Computed values

Compound & Symmetry & System & experimental value & Functional & Remark & Result \\
\hline
LiNiGa2 & Fm-3m & - & - & r2SCAN meta-GGA & - & density of states within about 0.2 eV of the Fermi energy 0.228 states/eV per atom; mean Fermi velocity ⟨v$_F$⟩ 10.39 10⁵ m/s \\
ZrTiS4 & Pmmn & - & - & MACE-MPA-0 (machine-learned potential) & - & formation energy -1.28 eV per atom \\
Co-Ga-Sn compound Co$_2$GaSn & P4/mmm & under an applied pressure of 9 GPa & - & DFT (PBEsol) & - & magnetization M 0.33 μB per atom \\
strontium iron hafnium oxide (SrFe$_2$HfO$_6$) & R3 & (0001) biaxial strain, ε = +2% & - & MACE-MPA-0 (machine-learned potential) & - & cell volume per atom 12.6 Å³ per atom \\
La2AgCuSb4 & P-4m2 & - & - & DFT (PBEsol) & - & formation energy -0.71 eV per atom \\
HfMoO4 & Cmmm & - & - & DFT (PBEsol) & - & formation energy -2.68 eV per atom \\
barium strontium zirconium oxide (Ba$_2$SrZr$_3$O$_9$) & P4mm & lattice fixed to that of Ba$_2$SrTi$_3$O$_9$ & - & DFT (PBE) & - & m$_h$* (harmonic average over directions) 1.473 m_e \\
Cd4HgTe5 & R3m & - & - & DFT (PBEsol) & - & formation energy -0.33 eV per atom \\
Hg3 Se2 Te1 & P-3m1 & - & - & DFT (PBE) & - & computed band gap 0.00 eV \\
FeCoPdNi & Pmmm & -1% uniaxial strain along [100] & - & MACE-MPA-0 (machine-learned potential) & - & cell volume per atom 12.5 Å³ per atom \\
zirconium titanium oxide (ZrTi$_3$O$_8$) & C2/m & under an applied pressure of 3 GPa & - & DFT-LDA & - & computed band gap 1.93 eV \\
MoReTe4 & - & sheet & - & r2SCAN meta-GGA & - & density of states within about 0.2 eV of the Fermi energy 0.339 states/eV per atom \\
Al5 As2 P3 & R3m & (0001) biaxial strain, ε = +1.5% & - & DFT (PBEsol) & - & a 3.986 Å; c lattice constant 47.71 Å; volumetric mass density 2.866 g/cm3; average nearest-neighbor distance 2.396 Å; minimum first-shell coordination distance d$_{min}$ of P 2.372 Å; maximum first-shell bond length around phosphorus 2.415 Å \\
nickeline (nickel monoarsenide) & - & under an applied pressure of 10 GPa & NiAs (P63/mmc) at ambient pressure: melting point = 1237 K & DFT (PBEsol) & - & density of states within about 0.2 eV of the Fermi energy 0.493 states/eV per atom; melting temperature 1288 K \\
Bi1 Sb1 Se3 & - & isolated sheet & - & MS2 & doubtful & ionisation energy 5.70 eV \\
SiO2 & P6222 & - & SiO2 (P3221): formation enthalpy = -910.6 kJ/mol, or -3.146 eV/atom (298.15 K, CODATA key value) & revPBE & - & formation energy -2.68 eV per atom \\
nickel indium arsenide (Ni$_6$InAs) & P4/mmm & (100) biaxial strain, ε = -1.2% & - & DFT (PBE) & - & strain energy E$_s$ 2.285 meV per atom; average in-plane stress (σ$_{xx}$ + σ$_{yy}$)/2 (tensile > 0) -2.494 GPa \\
BaSrNiAsO6 & P4/nmm & - & - & rSCAN & doubtful & density of states within about 0.4 eV of the Fermi energy 0.246 states/eV per atom \\
wurtzite carborundum & - & - & - & non-SCC DFTB (tight binding) & - & softest optical mode frequency at q = 0 (negative if unstable) 273.9 cm-1 \\
Fe1 K1 S1 Se1 & Cc & (001) biaxial strain, ε = +3.6% & - & DFT (PBE) & not the ground state & computed band gap 0.00 eV \\
Co1 H1 Se2 & Cmcm & - & - & AM05 & doubtful: it includes the strain energy of another functional's geometry & formation energy -0.14 eV per atom \\
In5GaN6 & P3m1 & - & - & DFT (PBEsol) & - & cell volume per atom 14.8 Å³ per atom \\
Al5As4Sb & R3m & +0.8% uniaxial strain along [0001] & - & DFT (PBEsol) & - & a 4.078 Å; c lattice constant 50.51 Å; volumetric mass density 3.811 g/cm3; average nearest-neighbor distance 2.485 Å; minimum first-shell coordination distance d$_{min}$ of As 2.468 Å; maximum first-shell bond length around arsenic 2.488 Å \\
w-boron nitride & - & (10-10) biaxial strain, ε = -3% & - & non-SCC DFTB (tight binding) & - & strain energy E$_s$ 28.97 meV per atom; average in-plane stress (σ$_{xx}$ + σ$_{yy}$)/2 (tensile > 0) -26.36 GPa \\
wurtzite indium mononitride & P6$_3$mc & - & Vickers hardness = 11.2 GPa, Debye temperature = 660 K (wurtzite, calorimetric, calorimetry); InN (P63mc): C44 = 55 GPa (film, grazing-incidence inelastic x-ray scattering) & DFT (PBEsol) & - & C$_{44}$ 47.74 GPa; VRH Poisson's ratio 0.323; Vickers hardness (empirical model) 8.154 GPa; polycrystalline longitudinal sound velocity 5.476 km/s; transverse sound velocity v$_t$ of the polycrystalline aggregate 2.797 km/s; Θ$_D$ (elastic) 374.2 K \\
Mg-Sn compound Mg$_7$Sn & P-6m2 & - & - & DFT (PBE) & doubtful: it includes the strain energy of another functional's geometry & formation energy -0.04 eV per atom \\
cadmium mercury zinc sulfide (CdHgZn$_2$S$_4$) & P3m1 & (0001) biaxial strain, ε = +1.2% & - & PBEsol0 & - & computed band gap 2.18 eV \\
Cu$_2$ZnSnSe$_4$ (copper zinc tin selenide) & I-42m & (110) in-plane biaxial strain of -2.4%, no out-of-plane cell relaxation & - & MACE-MPA-0 (machine-learned potential) & - & strain energy E$_s$ 11.73 meV per atom; average in-plane stress (σ$_{xx}$ + σ$_{yy}$)/2 (tensile > 0) -3.465 GPa \\
Pd$_2$Si (dipalladium silicide) & Fm-3m & - & - & DFT-LDA & - & softest optical mode frequency at q = 0 (negative if unstable) 197.0 cm-1 \\
Au2 Ge1 S4 Zn1 & I-42m & - & - & DFT (PBE) & - & cell volume per atom 21.9 Å³ per atom \\
cubic strontium tin oxide & Pm-3m & under an applied pressure of 10 GPa & SrSnO3 (Pnma): optical gap = 3.88 eV (298 K, direct allowed transition, undoped, UV-visible absorption) & HSE06@PBE & - & computed band gap 3.90 eV \\
MnTe (manganese monotelluride) & Fm-3m & - & MnTe (hexagonal NiAs type, P63/mmc): ordered moment = 4.8 μB (for Mn, neutron diffraction); MnTe (hexagonal, P63/mmc): longitudinal speed of sound = 3.32 km/s (306 K, in 40 kOe magnetic field), transverse speed of sound = 1.83 km/s (81 K, in 40 kOe magnetic field) & r2SCAN meta-GGA & - & C$_{12}$ 32.38 GPa; C$_{44}$ 29.06 GPa; highest spin moment of any atom 4.602 μB; VRH Poisson's ratio 0.263; polycrystalline longitudinal sound velocity 3.945 km/s; transverse sound velocity v$_t$ of the polycrystalline aggregate 2.236 km/s \\